Within PBEsol0+SOC, orthorhombic CdB$_2$O$_4$ (cadmium metaborate) (space group #66) (+1.6% strain applied along the [100] axis) is found to have a theoretical smallest direct gap of 5.588 eV.
Within DFT-r2SCAN, chalcopyrite zinc silicon nitride (-1% isotropic strain within the (001) plane) is found to have a theoretical smallest direct gap of 4.044 eV.
orthorhombic KLiTe (space group #62) was studied in DFT-HSE06, where its theoretical smallest direct gap equals 3.333 eV.
Within HISS+SOC, tetragonal Ba$_2$Ag$_2$SeTeF$_2$ (space group #99) is found to have a theoretical smallest direct gap of 2.357 eV.
Within HISS+SOC, Rb2InBiI6 (space group R-3) (remark: doubtful: the gap is so narrow that the bands may be crossed or inverted) is found to have a theoretical smallest direct gap of 0.119 eV.
Within GFN1-xTB (tight binding), tetragonal Cu$_3$AgCl$_4$ (space group #121) (biaxially strained by +1.6% in the (001) plane, cell otherwise fixed) is found to have a theoretical smallest direct gap of 1.664 eV.
fluorite-type barium fluoride (+0.8% isotropic strain within the (110) plane) was studied in GW (G0W0@r2SCAN), where its theoretical smallest direct gap equals 9.901 eV. Experiment gives unstrained BaF2 (Fm-3m) a smallest direct gap of 11.0 eV (far-UV reflectance).
Within DFT-r2SCAN, rhombohedral ordered Ga$_{0.375}$Al$_{0.625}$As$_{0.5}$P$_{0.5}$ (space group #160) is found to have a theoretical smallest direct gap of 1.612 eV.
monoclinic Cu$_2$HgSiS$_4$ (space group #7) (strained +1.5% in shear between [001] and [010]) was studied in optB88-vdW, where its theoretical smallest direct gap equals 0.678 eV.
cubic RbSbF$_6$ (rubidium hexafluoroantimonate) (space group #225) (cell parameters taken from CsSbF$_6$) was studied in DD-PBE0, where its theoretical smallest direct gap equals 13.60 eV.
Within evGW@r2SCAN, tetragonal NaAlSe$_2$ (space group #140) is found to have a theoretical smallest direct gap of 4.495 eV.
Within DFT-HSE06, tetragonal ordered Mg$_{0.5}$Cd$_{0.5}$S (space group #122) is found to have a theoretical smallest direct gap of 3.248 eV.
zinc-blende cadmium sulfide (space group #216) (+1% isotropic strain within the (110) plane) was studied in DFT-HSE06, where its theoretical smallest direct gap equals 1.821 eV. Experimentally, unstrained CdS (sphalerite, F-43m) has a band gap of 2.42 eV (298 K).
Li2LaInO4 (space group I-42m) was studied in HSEsol, where its theoretical smallest direct gap equals 4.774 eV, its reciprocal of the direction-averaged inverse hole effective mass equals 2.739 m₀, its G$_{VRH}$ equals 37.69 GPa, its VRH-averaged elastic modulus E equals 100.7 GPa, its single-crystal elastic constant C11 equals 246.1 GPa and its single-crystal elastic constant C12 equals 74.01 GPa.
rock-salt magnesium selenide (space group #225) was studied in HSE12, where its theoretical smallest direct gap equals 3.871 eV. Experimentally, MgSe (zinc blende, F-43m) has a band gap of 4.05 eV (300 K).
Within WC, tetragonal ordered TlCd$_{0.5}$Zn$_{0.5}$F$_3$ (space group #123) (+2.4% isotropic strain within the (001) plane) is found to have a theoretical smallest direct gap of 3.652 eV.
Within GW (G0W0@r2SCAN), InAl4P5 (space group Imm2) (+6.75% shear strain between [100] and [001]) is found to have a theoretical smallest direct gap of 2.193 eV.
Within HSEsol, tetragonal Ag$_2$GaBSe$_4$ (space group #82) is found to have a theoretical smallest direct gap of 1.831 eV.
Within rSCAN, tetragonal MgBeGe$_2$As$_4$ (space group #82) (cell parameters taken from MgBeSn$_2$As$_4$) is found to have a theoretical smallest direct gap of 0.541 eV.
trigonal NaGaSe$_2$ (space group #164) was studied in DFT-HSE06, where its theoretical smallest direct gap equals 2.113 eV and its reciprocal of the direction-averaged inverse hole effective mass equals 0.437 m₀.
Within DFT-HSE06, rhombohedral YAsO$_3$ (space group #160) is found to have a theoretical smallest direct gap of 5.751 eV.
Within DFT-r2SCAN, RbCdAlBr6 (space group P312) is found to have a theoretical smallest direct gap of 3.966 eV.
Within RS-DDH, Cs2CaS2O8 (space group R-3m) is found to have a theoretical smallest direct gap of 9.331 eV.
Cs2KAlCl6 (space group Fm-3m) was studied in WC, where its theoretical smallest direct gap equals 4.608 eV.